KScSn2O6 (space group Pmm2), -0.75% biaxial strain in the (010) plane by DFT (PBE) => calculated minimum vertical band gap 1.529 eV
ordered Zn0.5Hg0.5S0.75Se0.25 (space group Pmm2), -0.8% uniaxial strain along [100] by r2SCAN meta-GGA => calculated minimum vertical band gap 0.709 eV
ordered PbZr0.5Ti0.5O3 (space group P4mm) by r2SCAN meta-GGA => calculated minimum vertical band gap 3.381 eV
LiAg3O2 (space group Ibam), +1.5% biaxial strain in the (001) plane by PBE+D3(BJ) => calculated minimum vertical band gap 0.743 eV
10H-ZnS, at 3 GPa by r2SCAN+D3(BJ)-ATM => calculated minimum vertical band gap 2.929 eV; vs expt.: ZnS (sphalerite, F-43m) at ambient pressure: band gap = 3.6 eV
Ag3CuCl2Br2 (space group R-3m), at 3 GPa by DFT (PBE) (remark: doubtful: the gap is so narrow that the bands may be crossed or inverted) => calculated minimum vertical band gap 0.120 eV
GaAl2P3 (space group P3m1) by GW (G₀W₀@PBE) => calculated minimum vertical band gap 3.029 eV
ordered CuIn0.25Ga0.75O2 (space group P-3m1), +2% biaxial strain in the (10-10) plane, other dimensions held by DFT (PBEsol) => calculated minimum vertical band gap 0.897 eV
BaAl2ZrO6 (space group I-42m) by HSE06@PBE => calculated minimum vertical band gap 4.750 eV
ordered Hf2ZrSi0.5Ge0.5O8 (space group P-4m2) by HSE06@PBE => calculated minimum vertical band gap 5.693 eV
BiSbSeTe2, two-dimensional crystal by HSE06 hybrid DFT => calculated minimum vertical band gap 1.434 eV
cubic SrF2 (space group Fm-3m), +1% biaxial strain in the (110) plane by HSE06@PBE => calculated minimum vertical band gap 9.099 eV
MgZnO2 (space group P4/mmm) by GW (G₀W₀@PBE) => calculated minimum vertical band gap 4.063 eV; vs expt.: MgZnO2 (alloy, P63mc): band gap = 4.5 eV (film)
Ge5Si (space group P3m1), +1% biaxial strain in the (0001) plane by GW (G₀W₀@PBE) (remark: doubtful: the step to a band edge, which was taken from another method's bands, may not hold here) => calculated minimum vertical band gap 0.410 eV
LiVF3 (space group R-3) by WC => calculated minimum vertical band gap 2.160 eV
Ca6Sb3Br2Cl (space group P31m), on the lattice of Ca6As3Br2Cl by PBE0@PBE => calculated minimum vertical band gap 2.391 eV
SiP2O7 (space group P21/c) by HSE06@PBE => calculated minimum vertical band gap 7.433 eV
K5NaSe3 (space group P-62m) by HSE06@PBE => calculated minimum vertical band gap 2.010 eV
ordered Sn0.125Ge0.125Si0.75 (space group R3m) by RPBE => calculated minimum vertical band gap 0.313 eV
cubic K3Bi (space group Fm-3m) by HSE06+D3(BJ) => calculated minimum vertical band gap 0.682 eV
YScGaN3 (space group I4mm), on the lattice of YScInN3 by PBEsol0 => calculated minimum vertical band gap 1.848 eV
LaScBr4Cl2 (space group Pm), -1.5% uniaxial strain along [001] by HSEsol (remark: doubtful: the cell may not be fully relaxed) => calculated minimum vertical band gap 3.577 eV
InAlO3 (space group R3m) by HSE06@PBE => calculated minimum vertical band gap 2.082 eV
zinc-blende ZnO by GW (G₀W₀@PBE) => calculated minimum vertical band gap 1.724 eV; vs expt.: band gap = 3.27 eV (zinc blende)
SrPbBr4 (space group P4/nmm), at 2 GPa by HSE06 hybrid DFT => calculated minimum vertical band gap 3.591 eV
marcasite-type RuAs2, +1.6% biaxial strain in the (001) plane by MS2 => calculated minimum vertical band gap 1.003 eV
wurtzite AlAs (space group P63mc), -3% biaxial strain in the (10-10) plane by GW (G₀W₀@PBE) => calculated minimum vertical band gap 2.229 eV; vs expt.: unstrained AlAs (F-43m): smallest direct gap = 3.02 eV (300 K)
MoSSe (space group P-6m2), +3% uniaxial strain along [11-20], other dimensions held by HSE06@PBE => calculated minimum vertical band gap 1.230 eV
ordered PbHf0.5Ti0.5O3 (space group Pmm2), +2% uniaxial strain along [010] by DFT (PBE) => calculated minimum vertical band gap 2.358 eV
ZrTi2GeO8 (space group P2), -1.5% uniaxial strain along [010] by GLLB-SC => calculated minimum vertical band gap 4.989 eV
MgO2 (space group Pa-3) by HSE06@PBE => calculated minimum vertical band gap 6.696 eV; vs expt.: MgO2 (Pa-3): optical gap = 4.41 eV (nanostructure, UV-Vis absorption)
RbNbO3 (space group P4mm), on the lattice of KNbO3 by B3LYP => calculated minimum vertical band gap 3.974 eV